DFT results

When Ca3NiO4 in R-3c, no. 167 is calculated with GGA-PBEsol, the electron band mass is 2.60 m_e.
We ran r²SCAN on SbB3N2P2 in P3m1, no. 156 and found that its computed E_gap is 0.0 eV.
When hexagonal FeGe in P6/mmm, no. 191 ([11-20] axis strained uniaxially by +2.4%) is calculated with GGA-PBEsol, the DOS within ~0.2 eV of EF is 0.847 states/eV per atom, the spin polarization ratio near the Fermi energy is -58.02 %, the largest local spin magnetic moment μ_spin is 1.481 μB, the strain energy per atom is 5.189 meV atom⁻¹ and the uniaxial stress σ (positive in tension) is 4.540 GPa. Experimentally, unstrained FeGe (hexagonal, P6/mmm) has an ordered moment of 1.67 μB (for Fe, 4.2 K).
When Y4Si5Ge in C2/m is calculated with DFT-LDA, the computed E_gap is 0.0 eV.
When Zr4RuRh in P4/mmm, no. 123 is calculated with WC, the ΔEf is -0.5 eV atom⁻¹.
When beta-As2Te3 (+2.25% biaxial strain in (0001), no Poisson relaxation) is calculated with HSE06+D3, the mean nearest-neighbour distance is 2.862 Å, the minimum first-shell coordination distance d_min of Te is 2.830 Å and the d_max from Te to its first coordination shell is 2.987 Å.
We ran SevenNet-0 (machine-learned potential) on TaTiCo10 in Pmmm and found that its lowest optical phonon frequency at Γ (imaginary shown as negative) is 91.49 cm^-1.
We ran MS2 on ordered Sn0.5Si0.5C in Pmm2, no. 25 and found that its DOS within ~0.2 eV of EF is 0.302 states/eV per atom and its mean Fermi speed is 6.775 10⁵ m/s.
We ran r²SCAN on PdAl2F5 in P4/mmm, no. 123 and found that its volume is 18 Å³ per atom.
When PdPt3In4 in Im-3m, no. 229 ([110] axis strained uniaxially by +1.5%) is calculated with DFT-LDA, the DOS within ~0.2 eV of EF is 0.373 states/eV per atom.
We ran HSE on TiRh2Ga in Fm-3m, no. 225 and found that its computed E_gap is 0.0 eV.
When PuF3 in P63/mmc, no. 194 ([11-20] axis strained uniaxially by +2.4%) is calculated with PBEsol+U, the magnetization M is 1.2 Bohr magnetons per atom.
We ran HSE on Hf4NbVSe6Te6 in P1, no. 1 and found that its DOS within ~0.4 eV of EF is 0.142 states/eV per atom, its spin polarization ratio near the Fermi energy is 23.64 % and its largest local spin magnetic moment μ_spin is 2.042 μB.
When SrAu5Zn in I-4m2 (at 2.5 GPa) is calculated with r²SCAN, the unit cell dimension a is 7.134 Å, the lattice parameter c is 5.294 Å, the calculated density is 14.03 g/cc, the mean nearest-neighbour distance is 2.792 Å, the minimum first-shell coordination distance d_min of Sr is 3.067 Å and the d_max from Sr to its first coordination shell is 3.304 Å.
We ran WC on BaSn3O4 in P-62c, no. 190 and found that its volume is 19 Å³ per atom.
We ran SCAN on LiLuS2 in R-3m, no. 166 (biaxial ε∥ = -1.5%, (0001) plane) and found that its harmonic average of the effective mass of holes over crystal directions is 0.618 m_e.
When C5H5Br3GaN in P21/c, no. 14 is calculated with r2SCAN+D3(BJ), the volume is 16 Å³ per atom. Experiment gives it a volume of 16.45 Å³/atom (123 K, diffraction).
We ran r2SCAN+D3(BJ) on AgAuCl4 in C2/m, no. 12 ([001] axis strained uniaxially by +4.5%) and found that its strain energy per atom is 3.858 meV atom⁻¹ and its uniaxial stress σ (positive in tension) is 1.110 GPa.
We ran r²SCAN on Zr6GeBi2 in P-6, no. 174 and found that its calculated density is 8.377 g/cc and its mean nearest-neighbour distance is 2.865 Å.
When Fe7Ni in Cmmm, no. 65 is calculated with GGA-PBEsol, the volume is 11 Å³ per atom.
We ran MACE-MPA-0 (machine-learned potential) on Hg7Ag2 in P-31m (on the lattice of Au7Ag2) and found that its bulk modulus B is 167 GPa.
When Ti3MoCo2Cu2 in P4mm is calculated with GGA-PBEsol, the computed E_gap is 0.0 eV.
We ran PET-OMat-S (machine-learned potential) on Hf5Pt4Au in P4/mmm, no. 123 and found that its ΔEf is -0.9 eV atom⁻¹.
We ran PET-OMAD-S (machine-learned potential) on Lu4Sb2BiAs in R3m (R3m order with 30% unlike pairs) (remark: doubtful: it relaxed to a cell whose proportions differ from the given one's by over 8%) and found that its bulk modulus B is 53 GPa.
When Mn3Sn in P63/mmc, no. 194 (shear strain of +1.2% between the [0001] and [1-100] directions) is calculated with HISS, the DOS within ~0.2 eV of EF is 0.391 states/eV per atom, the spin polarization ratio near the Fermi energy is -36.96 % and the largest local spin magnetic moment μ_spin is 3.780 μB. When unstrained Mn3Sn (P63/mmc) is measured, the ordered moment is 3 μB (for Mn, by neutron diffraction).
We ran GGA-PBEsol on Ga6N4PAs in P3m1, no. 156 and found that its lowest optical phonon frequency at Γ (imaginary shown as negative) is 43.85 cm^-1.
When Au3Ni4 in C2/m, no. 12 (without spin polarization) is calculated with LDA (VWN), the DOS within ~0.4 eV of EF is 1.953 states/eV per atom.
We ran EAM (force field) on FeCo4Pd in P3m1, no. 156 (remark: without LO-TO splitting) and found that its highest Γ-point phonon frequency is 306 cm^-1.
When TlAu2PO4 in I-42m, no. 121 is calculated with SevenNet-0 (machine-learned potential), the volume is 16 Å³ per atom.
When MoRuCo4 in F-43m, no. 216 is calculated with DFT-LDA (remark: doubtful), the ΔEf is 0.0 eV atom⁻¹.
We ran r²SCAN on AuAgPd2In2 in P3m1 (+1% biaxial strain in the (0001) plane) and found that its unit cell dimension a is 4.649 Å, its lattice parameter c is 5.685 Å, its calculated density is 11.66 g/cc, its mean nearest-neighbour distance is 2.806 Å, its minimum first-shell coordination distance d_min of Pd is 2.780 Å and its d_max from Pd to its first coordination shell is 3.393 Å.
When Cu5Sn in Cmmm, no. 65 (at 12 gigapascals) is calculated with GAM, the DOS within ~0.2 eV of EF is 0.268 states/eV per atom.